Calculations on Rb2O in Pnma with r2SCAN+rVV10 yield a volume of 22.9 Å3/atom. Measurements on Rb2O (Fm-3m) find a volume of 25.52 Å³/atom (diffraction).